Computed values

| Crystal | Symmetry | System | Theory | Remark | Result | experiment |
|---|---|---|---|---|---|---|
| MnTi₃ | Immm | at 6 GPa | GGA-PBEsol | - | electronic density of states near the Fermi level (within about 0.2 eV) 0.956 states/eV per atom; average electron speed at the Fermi level 2.807 10⁵ m/s | - |
| HfO₂ (hafnium(IV) oxide) | Pca2₁ | at 10 GPa | GGA-PBEsol | without LO-TO splitting | ω_max(Γ) 768 cm-1 | HfO2 (P21/c) at ambient pressure: highest zone-centre phonon 773 cm⁻¹ (Raman scattering) |
| NbBaSbO₆ | Cm | - | HSE06+BSE | - | lowest direct exciton binding energy 1.150 eV; E_opt (first bright exciton) 3.703 eV; index of refraction at 589 nm (excitons included) 2.053 | - |
| RuTi₂Ta | P4/mmm | - | TM | - | electronic density of states near the Fermi level (within about 0.2 eV) 0.908 states/eV per atom; average electron speed at the Fermi level 3.811 10⁵ m/s | - |
| AgYOS | R3̄m | - | GAM | - | volume 18.4 Å3/atom | - |
| InBiSb₂S₆ | Cm | - | PBEsol+D3(BJ) | - | volume 22.5 Å3/atom | - |
| ordered Ba₀.₈Ca₀.₂Te | I4/mmm | - | rev-vdW-DF2 | - | volume 41.4 Å3/atom | - |
| YNi2Ga4 | I4/mmm | - | r2SCAN+rVV10 | - | electronic density of states near the Fermi level (within about 0.2 eV) 0.481 states/eV per atom | - |